Simulation summary

Calculations on Nb₂S₃Te [P3m1, no. 156] with LDA (remark: doubtful) yield a density of states within about 0.4 eV of the Fermi level of 0.758 states/eV per atom. Calculations on Al₂SbAs [P4̄m2, no. 115] (superlattice period 1 + 1) with PBE yield a density of 3.886 g/cm³, a mean distance to the nearest neighbour of 2.560 Å, a lattice constant a of 4.230 Å, a lattice constant c of 5.986 Å, a mean distance from Sb to its 4 nearest neighbours of 2.658 Å and a mean distance from As to its 4 nearest neighbours of 2.527 Å. Calculations on Al₂GaInP₄ [P4̄m2, no. 115] (superlattice period 2 + 2) with PET-MAD-S 1.6 (machine-learned potential) yield a volume of 21.7 Å³/atom. With PBE, we obtain for AlCo₂Ti [P4/mmm, no. 123] a lattice constant a of 2.942 Å, a lattice constant c of 5.772 Å, a density of 6.405 g/cm³, a mean distance to the nearest neighbour of 2.531 Å and a mean distance from Ti to its 8 nearest neighbours of 2.529 Å. Calculations on Zr₂GeSiO₈ [I4̄, no. 82] with rSCAN (remark: doubtful: it includes the strain energy of another functional's geometry) yield a formation energy of -3.13 eV/atom. Calculations on an isolated sheet of GeSb₂Se₄ with LDA (remark: doubtful) yield an electron affinity of 5.83 eV. Calculations on Ga₂Al₂P₃As [Pm, no. 6] (superlattice period 2 + 2) with AM05 (remark: doubtful: it includes the strain energy of another functional's geometry) yield a formation energy of -0.44 eV/atom. Calculations on MoNbSSeTe₂ [P3m1, no. 156] (superlattice period 2 + 2) with rev-vdW-DF2 yield a volume of 22.8 Å³/atom. Calculations on SnPb₅S₆ [C2/m, no. 12] with PBE (remark: doubtful: it includes the strain energy of another functional's geometry) yield a formation energy of -0.53 eV/atom. With PBE+D3, we obtain for GaAlAsP [Pmm2, no. 25] (superlattice period 4 + 4) a mean electron effective mass of 0.19 m_e. Calculations on AlInNSb [P3m1, no. 156] with LDA yield a density of states within about 0.4 eV of the Fermi level of 0.240 states/eV per atom. Calculations on MoSTe [R3m, no. 160] with PBE+D3(BJ) yield a hole mass (harmonic mean over directions) of 0.886 m_e, a shear modulus (Hill average) of 40.64 GPa, a Young's modulus (Hill average) of 99.31 GPa, an elastic constant C11 of 179.9 GPa, an elastic constant C12 of 42.25 GPa and an elastic constant C13 of 21.87 GPa. With rSCAN, we obtain for SrO₂ [I4/mmm, no. 139] a mean electron effective mass of 0.60 m_e. Calculations on AlY₂N₃ [Immm, no. 71] with PBE0@PBE yield a calculated band gap of 2.47 eV. In experiments on ScGdO3 (Pnma), the volume is 12.47 Å³/atom (diffraction). Calculations on ScGdO₃ [P3̄m1, no. 164] (superlattice period 2 + 2) with rigid-ion Morse (force field) yield a volume of 13.1 Å³/atom. With HSE06, we obtain for an isolated sheet of BiSbSTe₂ (double layer, interlayer rotation 180°, Te–Te eclipsed across the interface) (remark: doubtful) an ionization energy of 5.16 eV.